{"compound": "HfTaN2", "space_group": "I41/amd", "method": "HSE06 hybrid DFT", "volume [A^3/atom]": 11.0}
{"compound": "hexagonal MoP", "system": "uniaxially strained by +2.4% along [1-100], zero transverse strain", "observed": "unstrained MoP (P-6m2): band gap = 0 eV (a metal, no gap)", "method": "HSE06 hybrid DFT", "calculated E_g [eV]": 0.00}
{"compound": "In4GaPSb4", "space_group": "R3m", "method": "r2SCAN meta-GGA", "Debye temperature from elastic wave velocities [K]": 225.5}
{"compound": "CoRu3Sn8", "space_group": "P422, no. 89", "method": "PBEsol+DMFT", "largest screened d-shell local moment in the paramagnetic phase [μ_B]": 0.247, "maximum instantaneous local moment of a d shell [μ_B]": 1.457, "quasiparticle mass renormalisation": 1.221}